First-principles data

## BaMoP2O8 (C2/m)
PET-OMat-S (machine-learned potential) results
atomic volume: 15 Å³/atom
experimental value: volume = 14.06 Å³/atom (diffraction)

## AuAg2CuIn (R3m)
revTPSS results
remark: doubtful
density of states within about 0.2 eV of the Fermi energy: 0.269 states/eV per atom

## rutile-type vanadium(II) fluoride
PW91 results
largest on-site spin moment: 2.600 μB

## Ba3ZrTi2O9 (Pmm2), at 3 GPa
PBE results
electron effective mass: 0.69 mₑ

## GaC (P63/mmc)
rev-vdW-DF2 results
density of states within about 0.2 eV of the Fermi energy: 0.382 states/eV per atom

## Na2NiO2 (Cmc21)
vdW-DF-cx results
E_f: -1.3 eV/atom

## ScInGa2O6 (P-3m1)
PBEsol results
a: 3.311 angstrom
unit cell dimension c: 11.88 angstrom
crystal density: 5.816 g/cm^3
average distance from each atom to its closest neighbor: 1.980 angstrom
minimum distance from In to its nearest neighbors: 2.188 angstrom
distance from indium to the furthest atom in its first coordination sphere: 2.188 angstrom

## LuAuSSe (I41md)
PET-MAD-S 1.6 (machine-learned potential) results
remark: without LO-TO splitting
highest phonon wavenumber at q = 0 (without LO–TO splitting): 264 cm⁻¹

## LaY (P-6m2), at 4 GPa
SCAN results
density of states within about 0.2 eV of the Fermi energy: 1.332 states/eV per atom

## ordered Ga0.75Al0.25N (R-3m), +0.75% biaxial strain in the (0001) plane
PBE results
calculated direct gap Eg,dir: 1.308 eV
experimental value: Ga0.75Al0.25N (alloy, P63mc): band gap = 3.95 eV (film, 106 nm, 300 K, spectroscopic ellipsometry)

## TiIrO4 (P21/c), -1.5% uniaxial strain along [001]
PBEsol results
a: 5.490 angstrom
unit-cell parameter b: 4.666 angstrom
unit cell dimension c: 5.375 angstrom
crystal density: 8.030 g/cm^3
average distance from each atom to its closest neighbor: 1.940 angstrom
minimum distance from O to its nearest neighbors: 1.934 angstrom

## TiFe2Co2Ni7 (P-4m2), on the lattice of MnFe2Co2Ni7
PBE results
remark: doubtful
net spin moment: 1.0 μB per atom

## Zn4STe2Se (Pmm2)
Stillinger-Weber (force field) results
atomic volume: 25 Å³/atom

## LiCuBi2S6 (R3), +2.4% biaxial strain in the (0001) plane
r2SCAN results
density of states within about 0.2 eV of the Fermi energy: 0.618 states/eV per atom

## MgHgAl4O8 (F-43m)
PBEsol results
electron effective mass: 0.29 mₑ

## LiPd2FeO4 (C2/m), +3% biaxial strain in the (010) plane, other dimensions held
PET-OMat-S (machine-learned potential) results
strain energy Es: 19.69 meV atom⁻¹
average in-plane stress (σxx + σyy)/2 (tensile > 0): 8.552 GPa